Simulation summary

MoReNi4 (C2/m) | PET-OMat-S (machine-learned potential) | lowest optical phonon frequency at Γ (imaginary shown as negative): 108.7 cm⁻¹
KBe2BO3F2 (R32) | DFT (r2SCAN) | theoretical widest gap in the density of states around EF: 6.947 eV | theoretical energy of the lowest unoccupied state relative to the highest occupied state: 6.947 eV [measured: optical gap = 8.43 eV (UV absorption edge)]
HfSSe (P2/m), neutral Hf interstitial, 24-atom simulation cell, with respect to the elemental phases | LAK (remark: doubtful: it includes the strain energy of another functional's geometry) | formation energy E_f: 0.23 eV
Hf2TaNbV8 (R3m) | DFT-PBEsol (remark: doubtful) | DOS within ~0.4 eV of EF: 1.466 states/eV per atom
Ti3AlC (Pm-3m), neutral C vacancy, 40-atom cell, from the pure elements | DFT-PBEsol | formation energy E_f: 2.45 eV
Fe3Ni (Cmmm), (010) slab, t_film = 7.8 Å | DFT-PBEsol | electron work function: 4.92 eV
Mo2Au (P-3m1) | EAM (force field) | incompressibility: 207 GPa
YGa2AlN4 (Cmm2) | MACE-MPA-0+D3(BJ) (machine-learned potential) | Debye temperature from elastic constants: 455.3 K
Al4PAs3 (Amm2) | GFN1-xTB (tight binding) | polycrystalline transverse sound velocity: 2.945 km/s | Debye temperature from elastic constants: 352.3 K
Ge3Si5 (R3m), P incorporated on the Si sublattice (site 2 of 5), on 1 of 20 sublattice sites | DFT-PBEsol | a-axis lattice constant: 3.901 Å | cell length c: 37.92 Å | average distance from the dopant site to its 4 nearest neighbors: 2.378 Å | volume change per atom: -0.681 %
TiMoTe4, Bi substituting for Ti in a sheet, 16.7% Bi | DFT-PBEsol | electron work function: 4.91 eV
RhCo (Amm2), Mn incorporated on the Co sublattice, -1.2% (10-10) epitaxial strain, dopant fraction 1/16 | PET-OMat-S (machine-learned potential) | ΔE_sub: -0.30 eV
MgAl2TiN4 (P-6m2) | DFT-PBEsol | mass per unit volume: 3.496 g/cm^3 | average distance from each atom to its closest neighbor: 1.932 Å | a-axis lattice constant: 3.330 Å | cell length c: 9.007 Å | average distance between Al and its 4 nearest neighbours: 1.955 Å
Ta2VC3 (Immm), (001) slab, t_film = 13.7 Å | DFT-PBE | electron work function: 3.99 eV
In4ScAlAs4N2 (P3m1) | PET-MAD-S 1.6 (machine-learned potential) | cell volume per atom: 22.6 A^3/atom
BaLiAgGeSe4 (I-4) | DFT (r2SCAN) | a-axis lattice constant: 7.069 Å | cell length c: 8.432 Å
CsCl (Pm-3m) | DFT (LDA) | cell volume per atom: 31.2 A^3/atom [measured: volume = 34.84 Å³/atom (diffraction)]
CsI3 (Pnma), Ba incorporated on the Cs sublattice, with 25% barium | revPBE+D3 | net spin magnetic moment per cell: 1 μ_B | largest atomic spin magnetic moment: 0.499 μ_B
NbSi2, (0001) surface slab, ~9 Å thick | DFT-PBEsol | DOS within ~0.2 eV of EF: 0.763 states/eV per atom
MnFeNi (P3m1), (11-20) slab, t_film = 6.1 Å | DFT-PBEsol (remark: doubtful: a missing or small moment may come from starting with too little spin, or none) | surface energy γ: 3.30 J/m^2
FeCo2NiB2 (Fmm2), (110) slab, t_film = 7.2 Å | BLYP | electron work function: 4.13 eV
alpha-Ga2O3 | SevenNet-0 (machine-learned potential) | cell volume per atom: 10.1 A^3/atom [measured: Ga2O3 (C2/m): volume = 10.44 Å³/atom (273 K, diffraction)]
Sc2InGaO6 (R3), neutral Sc vacancy (site 2 of 2), 40-atom cell | DFT (r2SCAN) | mean radial shift ⟨Δr⟩ of the defect's first neighbours (negative if inward): 0.194 Å | largest host-atom relaxation distance: 0.369 Å
RuNiSi4 (P4/mmm) | MACE-MPA-0 (machine-learned potential) (remark: doubtful: it relaxed to a cell whose proportions differ from the given one's by over 8%) | elastic stiffness constant C44: 39.34 GPa